Computed values

Formula & Symmetry & System & Method & Remark & Theoretical band gap [eV] & lab value \\
\hline
intermetallic Mn₂PtIn₃ & P4/mmm & constrained to the Mn₂NiIn₃ lattice & DFT (r2SCAN) & - & 0.0 & - \\
intermetallic Ru₆Rh₄CuNi & P3m1 & - & DFT (PBEsol) & - & 0.0 & - \\
Sc₂VAsO₈ & Amm2 & +2.25% isotropic strain within the (001) plane & RS-DDH & - & 5.6 & - \\
titanium selenide (Ti₂Se) & P6₃/mmc & constrained to the Hf₂Se lattice & HSEsol & - & 0.0 & - \\
LaSeO & Cmce & constrained to the LaSO lattice & GW (G₀W₀@HSE06) & - & 1.9 & - \\
LaSO & Cmce & +1.2% shear strain between [100] and [001] & GW (G₀W₀@r²SCAN) & - & 3.1 & unstrained LaSO (Cmce): band gap = 2.56 eV (powder, diffuse reflectance) \\
delta-WN & P-6m2 & - & SCAN & - & 0.0 & - \\
B₄BiAsSb₂ & Amm2 & +1.6% isotropic strain within the (001) plane & WC & - & 0.3 & - \\
oxygen (O) & P4₂/mnm & P = 8 GPa & sX-LDA & - & 4.1 & - \\
M'-LuTaO4 & P2/c & +2% biaxial strain in the (100) plane, other dimensions held & HSEsol & - & 5.7 & - \\
strontium lanthanum silver selenide (SrLaAgSe₃) & C2/m & - & hybrid DFT (HSE06) & - & 1.7 & - \\
Na₂H₄AlO₄Cl & P4/nmm & - & hybrid DFT (HSE06) & - & 6.4 & - \\
FeSeO & P2₁/c & P = 15 GPa & hybrid DFT (HSE06) & - & 2.9 & - \\
Y₄Hf₃Si₃O₁₈ & Cm & constrained to the Y₄Hf₃Ti₃O₁₈ lattice & r²SCAN0 & - & 6.3 & - \\
FeN3O3Br & P63mc & at 3 GPa & vdW-DF-C09 & - & 1.1 & - \\
MgAg₂GeSe₄ & Ama2 & - & hybrid DFT (HSE06) & - & 1.1 & - \\
Sr₃AsClBr₂ & P4/mmm & -0.5% isotropic strain within the (001) plane & LAK & - & 1.9 & - \\
Hg₂Cd₂S₃Te & Cm & - & DFT (PBEsol) & - & 0.0 & - \\
lanthanum fluoride (LaF₃) & P6₃/mmc & +1% axial strain in the [0001] direction & DFT (r2SCAN) & doubtful: the pseudopotential, basis or grid may have caused an error & 8.5 & unstrained LaF3 (P-3c1): band gap = 9.7 eV \\
mercury cadmium telluride (Hg₂Cd₃Te₅) & R3m & - & DFT (r2SCAN) & - & 0.3 & - \\
SrCaTeO5 & Cm & - & MS1 & - & 2.5 & - \\
lithium hexafluorostannate (Li₂SnF₆) & P-31m & - & LDA+U & - & 5.5 & - \\
gold zinc germanide (Au₅Zn₄Ge) & P4/mmm & P = 16 GPa & rev-vdW-DF2 & - & 0.0 & - \\
Ag₂MgSiO₄ & I-4 & P = 2 GPa & WC & - & 0.7 & - \\